PbSi5Ge6 (P3m1), -1% [0001] uniaxial strain; AM05; near-Fermi-level density of states (DOS, window half-width ≈ 0.4 eV): 0.107 states/eV per atom; total energy per atom referenced to zero strain: 0.901 meV atom⁻¹; σ (uniaxial, tension positive): -1.141 GPa
PdTaVS6, sheet; DFT-r2SCAN; work function φ: 5.57 eV
AgCuIn4 (I422), +2% [001] uniaxial strain; PET-MAD-S 1.6 (machine-learned potential) (remark: without LO-TO splitting); highest Γ-point phonon frequency: 162 cm⁻¹
Ba2TiSnO6 (P4/mmm), +2.4% biaxial strain in the (001) plane; DFT-r2SCAN; perpendicular strain ε_⊥ along the (001) normal: -1.520 %
Ta2W (Fmmm), +0.75% [100] uniaxial strain; PBEsol+SOC; near-Fermi-level density of states (DOS, window half-width ≈ 0.2 eV): 0.927 states/eV per atom; mean Fermi speed: 5.483 10⁵ m/s
ordered Ga0.5Al0.5BN2 (P-6m2); rev-vdW-DF2; unit-cell edge length a: 2.911 angstrom; c-axis lattice parameter: 12.78 angstrom; ρ: 3.087 g/cm³; nearest-neighbor distance averaged over all atoms: 1.681 angstrom
L12 Pd3Fe; DFT-PBE; net magnetization: 1.08 μ_B/atom [lab value: saturation moment per atom = 1.1 μB (Cu3Au type, atomically ordered, low temperature)]
ordered Mg0.2Zn0.8O (R3m), -2% isotropic strain within the (10-10) plane; DFT-PBEsol; hole effective mass (harmonic mean over directions): 0.528 m_0; total energy per atom referenced to zero strain: 5.742 meV atom⁻¹; average in-plane normal stress (+ tensile, − compressive): -3.692 GPa
GeS (R3m), -1% biaxial strain in the (0001) plane; rev-vdW-DF2; perpendicular strain ε_⊥ along the (0001) normal: 1.325 %
gamma-CuTi-type ZrAg; MEAM (force field); shear modulus (VRH average): 28.94 GPa; Young's modulus (Voigt–Reuss–Hill average): 79.39 GPa; elastic stiffness coefficient c11: 112.3 GPa; elastic stiffness coefficient c12: 103.3 GPa; elastic stiffness coefficient c13: 87.69 GPa; elastic stiffness coefficient c33: 147.7 GPa
Al2InN3 (I4/mmm); DFT-PBEsol; lowest Γ-point phonon frequency excluding acoustic modes (imaginary reported as negative): 162.1 cm⁻¹
beta-Ga2O3; DFT-PBEsol (remark: without LO-TO splitting); highest Γ-point phonon frequency: 733 cm⁻¹ [lab value: highest zone-centre phonon = 767.3 cm⁻¹ (beta, monoclinic, 293 K, polarized micro-Raman)]
Cd3Mg3SSe5 (P3m1); DFT-PBE; bulk modulus B: 46 GPa
Ba3RhSbO7 (I4mm); optB88-vdW (remark: doubtful); near-Fermi-level density of states (DOS, window half-width ≈ 0.4 eV): 0.302 states/eV per atom
SrZrO3 (P4/mbm); DFT (LDA) (remark: doubtful: it includes the strain energy of another functional's geometry); formation energy per atom: -3.65 eV per atom [lab value: SrZrO3 (Pnma): formation enthalpy = -1767.3 kJ/mol (298 K)]
TaNb2CN2 (C2/m), pressurized to 8 GPa; DFT-PBE; unit-cell edge length a: 16.26 angstrom; cell parameter along the b axis: 3.109 angstrom; c-axis lattice parameter: 5.375 angstrom; ρ: 10.53 g/cm³; nearest-neighbor distance averaged over all atoms: 2.190 angstrom
ScAsSe2Te, nanosheet; DFT-r2SCAN (remark: doubtful); conduction band minimum below the vacuum level: 5.29 eV
chalcopyrite AgInSe2; DFT-r2SCAN; calculated bandgap energy: 0.33 eV [lab value: band gap = 1.2 eV (chalcopyrite, direct)]
NbNiAl2 (I-4m2); PET-OMat-S (machine-learned potential); bulk modulus B: 135 GPa
ordered InSbSe0.5STe1.5, nanosheet; DFT (LDA); work function φ: 5.46 eV
TaAs (I4_1md); DFT-PBE; lowest Γ-point phonon frequency excluding acoustic modes (imaginary reported as negative): 117.7 cm⁻¹
macedonite (PbTiO3), pressurized to 16 GPa; DFT-PBEsol; volume per atom: 11.3 A^3/atom [lab value: PbTiO3 (P4mm) at ambient pressure: volume = 12.68 Å³/atom (298 K, diffraction)]
VSnPtSe6 (P3m1); rev-vdW-DF2; unit-cell edge length a: 3.721 angstrom; c-axis lattice parameter: 16.91 angstrom; ρ: 6.870 g/cm³; nearest-neighbor distance averaged over all atoms: 2.596 angstrom; d_min(Pt–first shell): 2.520 angstrom; longest Pt–X distance (X = first-shell neighbor): 2.527 angstrom
Zr3TiS8 (Amm2); HSEsol; calculated bandgap energy: 1.23 eV
ordered CsPbCl1.5I1.5 (P-4m2); DFT-r2SCAN (remark: doubtful: it includes the strain energy of another functional's geometry); formation energy per atom: -1.49 eV per atom
HfSiO4 (F-43m), -1.6% isotropic strain within the (001) plane; SevenNet-l3i5 (machine-learned potential); total energy per atom referenced to zero strain: 2.836 meV atom⁻¹; average in-plane normal stress (+ tensile, − compressive): -1.207 GPa
YTiO3 (Pm-3m); DFT-PBE; near-Fermi-level density of states (DOS, window half-width ≈ 0.2 eV): 0.387 states/eV per atom
SbB2N3 (P-6m2); SevenNet-0 (machine-learned potential) (remark: doubtful: it includes the strain energy of another functional's geometry); formation energy per atom: 0.01 eV per atom
Bi3Te2Se (P3m1); PET-OMat-S+D3(BJ) (machine-learned potential); lowest Γ-point phonon frequency excluding acoustic modes (imaginary reported as negative): 17.87 cm⁻¹
CdSbS2Br (C2/m), +3% uniaxial strain along [100]; HSE06@PBE; calculated bandgap energy: 2.31 eV
Hf3ZrC3As (Pmmm); DFT-r2SCAN; formation energy per atom: -0.95 eV per atom
ordered Mg0.5Zn0.5O (P3m1), -4.5% isotropic strain within the (0001) plane; SevenNet-l3i5 (machine-learned potential); total energy per atom referenced to zero strain: 33.77 meV atom⁻¹; average in-plane normal stress (+ tensile, − compressive): -10.26 GPa